Simulation summary

We ran r2SCAN on Ta₂WGe₆ in C222 and found that its lattice constant a is 4.912 Å, its lattice constant b is 8.585 Å and its lattice constant c is 6.705 Å.
We ran PET-OMat-S+D3(BJ) (machine-learned potential) on InSbS in C2/m and found that its formation energy is -0.3 eV/atom.
When chromium tetraboride in Pnnm is calculated with OFR2, the density of states within about 0.4 eV of the Fermi level is 0.121 states/eV per atom.
When Ag substituting for Ni in MgNi2 in Fd-3m (1 in 16) is calculated with TM, the density of states within about 0.4 eV of the Fermi level is 0.903 states/eV per atom.
We ran HSEsol on NiC₂N₂Se₂ in C2/m and found that its largest spin moment on one atom is 1.508 μB.
We ran AM05 on the point defect Y_{Sn}× in YAlSn₂ in P4/mmm (calculated in a cell of 32 atoms) and found that its density of states within about 0.4 eV of the Fermi level is 0.504 states/eV per atom.
We ran BEEF-vdW on SrLa₄Te₅ in I4/mmm (remark: doubtful: it includes the strain energy of another functional's geometry) and found that its formation energy is -1.6 eV/atom.
We ran r2SCAN on Bi substituting for Sn (site 3 of 3) in MgLa2Pt3Sn4 in C222 (1 in 12) and found that its substitution energy is 0.2 eV.
We ran PBEsol on a Fe₄Rh₅Zn(110) slab in P4/mmm (film thickness 8.4 Å) and found that its magnetic moment is 1.7 μB/atom.
When the point defect In_{Ti} in LiNbO3-type zinc metatitanate (substituted fraction x = 1/14) is calculated with optB88-vdW (remark: doubtful: it includes the strain energy of another functional's geometry), the substitution energy is 6.7 eV.
When the point defect Naᵢ× in Na₂LiIrCl₆ in R3 (calculated in a cell of 40 atoms) is calculated with r2SCAN, the net spin moment of the cell is 1 μB and the largest spin moment on one atom is 0.229 μB.
When the point defect Fe_{Al} in monoclinic aluminum orthoniobate in C2/m (dopant: Fe, 25%) is calculated with HSE06, the lattice constant a is 12.20 Å, the lattice constant b is 3.780 Å, the lattice constant c is 6.510 Å, the mean distance from the doped site to its 6 nearest neighbours is 1.999 Å and the change in volume per atom is 2.210 %.
We ran HSE06 on LaPd₂GeSb in P4/nmm and found that its density of states within about 0.2 eV of the Fermi level is 0.326 states/eV per atom.
When the point defect Li_{Cu} in Sc₆Cu₂O in P2₁/c (substituted fraction x = 1/8) is calculated with r2SCAN, the lattice constant a is 6.054 Å, the lattice constant b is 6.223 Å, the lattice constant c is 10.60 Å, the mean distance from the doped site to its 6 nearest neighbours is 2.784 Å and the change in volume per atom is 0.671 %.
Experiment gives undoped LaVO4 (monoclinic monazite, P21/c) a band gap of 3.5 eV (powder). We ran r2SCAN+D3(BJ)-ATM on the point defect Ta_{V} in lanthanum orthovanadate in P2₁/c (substituted fraction x = 1/4) and found that its calculated widest gap near the Fermi level is 3.864 eV and its calculated gap between filled and empty levels is 3.864 eV.
We ran HSE06 on the point defect Bi_{Hf} in hafnium germanate in C2/c (substituted fraction x = 1/4) (remark: doubtful: the moment doesn't fit the electron count, so bands are partly filled on this k-mesh) and found that its calculated widest gap near the Fermi level is 3.774 eV, its calculated gap between filled and empty levels is 0.000 eV, its net spin moment of the cell is 0.753 μB and its largest spin moment on one atom is 0.181 μB.
When the point defect Ge_{Ga} in ScGa₂AlN₄ in Cmmm (substituted fraction x = 1/8) is calculated with r2SCAN, the lattice constant a is 6.024 Å, the lattice constant b is 8.536 Å, the lattice constant c is 3.019 Å, the mean distance from the doped site to its 6 nearest neighbours is 2.108 Å and the change in volume per atom is 0.976 %.
When a WMoCr(100) slab in P4/nmm (film thickness 6.1 Å) is calculated with HSE12s+SOC, the work function is 3.8 eV.
We ran BEEF-vdW on the point defect Hf_{Y} (6-fold site) in Y₅In₃ in C2/c (substituted fraction x = 1/20) (remark: doubtful: the average over energy may be far from the value at the Fermi level itself, and can even change the other way) and found that its density of states within about 0.4 eV of the Fermi level is 1.042 states/eV per atom.
We ran PBEsol on Cr substituting for Mg in spinel MgV2O4 in Fd-3m (1 in 4) (remark: not the ground state) and found that its density of states within about 0.4 eV of the Fermi level is 0.704 states/eV per atom, its spin polarisation near the Fermi level is 73.58 %, its net spin moment of the cell is 18.98 μB and its largest spin moment on one atom is 2.985 μB.
We ran PBEsol on Ca₂Pd₃AgSb₄ in C222 and found that its density of states within about 0.4 eV of the Fermi level is 0.388 states/eV per atom.
We ran HSE06 on a LaCuO₃(110) slab in Pbcm (film thickness 7.6 Å) and found that its electron affinity is 3.1 eV.
When L12 AgCu3 in Pm-3m is calculated with r2SCAN, the volume is 13 Å³/atom.
We ran PBEsol+DMFT on ScHfRuCo in F-43m and found that its largest lasting moment of a d shell in the paramagnet is 0.245 μB and its largest instantaneous moment of a d shell is 1.443 μB.